First-principles data

* dithallium tritelluride in Cc, No. 9, on the r2SCAN+rVV10 structure: G0W0 from r2SCAN theoretical band gap 0.8 eV; vs measured: Tl2Te3 (C2/c): band gap 0.7 eV
* AuBe5-type ZrNi$_{5}$ in F-43m, No. 216: PBE+D3 longitudinal speed of sound 6.08 km/s, transverse speed of sound 3.33 km/s, Debye temperature 480 K; vs measured: Debye temperature 485 K (AuBe5 type)
* Pt$_{2}$B in P6$_{3}$/mmc, No. 194: HSE06, corrected for spin-orbit coupling energy of formation -0.2 eV/atom
* hexagonal chromium(I) hydride: DFT (r2SCAN) spin moment of Cr 2.35 μB
* Na$_{2}$ZnSn$_{2}$S$_{6}$ in Fdd2, No. 43: hybrid DFT (HSE06) theoretical least direct gap 2.89 eV; vs measured: band gap 2.71 eV (orthorhombic)
* monoclinic zirconium oxide: PBE0 volume 12 Å³/atom; vs measured: volume 11.88 Å³/atom (diffraction)
* magnesium aluminum oxide spinel in Fd-3m, No. 227: HSE06+D3 theoretical least direct gap 7.46 eV
* β-strontium carbodiimide in R-3m, No. 166, on the r2SCAN structure: r2SCAN0 theoretical least direct gap 6.22 eV
* orthorhombic zinc silicon nitride: DFT (LDA) lattice constant a 5.195 Å, lattice constant b 6.171 Å, lattice constant c 4.983 Å; vs measured: a = 5.246, b = 6.28, c = 5.022 Å (powder XRD, on the paper's own axes)
* CsCdInTe$_{3}$ in C2/c, No. 15: HSE06, corrected for spin-orbit coupling energy of formation -0.8 eV/atom
* L12 PdCu$_{3}$: BEEF-vdW lattice constant a 3.758 Å; vs measured: a = 3.662 Å (α', ordered Cu3Au type)
* terbium tetraboride in P4/mbm, No. 127: DFT (r2SCAN) lattice constant a 7.110 Å, lattice constant c 4.025 Å; vs measured: a = 7.118, c = 4.029 Å (tetragonal)
* Au in Fm-3m: PBE0 lattice constant a 4.129 Å; vs measured: a = 4.07 Å (fcc, 298 K)
* γ-trisilicon tetranitride: r2SCAN0 theoretical band gap 6.0 eV; vs measured: band gap 4.85 eV (powder, soft X-ray emission and absorption)
* Tl$_{4}$Nb$_{2}$S$_{11}$ in P-1, No. 2: BEEF-vdW volume 29 Å³/atom; vs measured: volume 25.44 Å³/atom (diffraction)
* chalcopyrite zinc tin diphosphide: revPBE+D3 elastic constant C33 110 GPa, elastic constant C44 53.6 GPa, elastic constant C66 53.5 GPa
* chalcopyrite lithium gallium ditelluride, on the r2SCAN+rVV10 structure: r2SCAN0 theoretical least direct gap 3.54 eV; vs measured: band gap 2.41 eV
* orthorhombic Ag$_{8}$GeS$_{6}$: optB86b-vdW (remark: it relaxed far from the starting structure) theoretical band gap 0.5 eV; vs measured: band gap 1.39 eV (single crystal, photocurrent quantum yield spectra)
* perovskite rubidium manganese trifluoride: RPBE spin moment of Mn 4.25 μB
* HfMo2 in Fd-3m: r2SCANh net moment 0.0 μB/atom
* rock-salt LaN in Fm-3m: DFT-PBEsol lattice constant a 5.252 Å; vs measured: a = 5.3 Å (NaCl type)
* α-lithium ferrophosphate: r2SCAN+U spin moment of Fe 3.46 μB; vs measured: ordered moment 4.09 μB (for Fe)
* K2Hg(CN)4 in Fd-3m: vdW-DF-cx elastic constant C33 20.3 GPa, elastic constant C44 2.3 GPa, elastic constant C66 2.3 GPa
* β-gallia: PBE0 lattice constant a 12.273 Å, lattice constant b 3.041 Å, lattice constant c 5.807 Å, cell angle β 103.82 degrees; vs measured: a = 4.982, c = 13.433 Å (298 K, on the paper's own axes)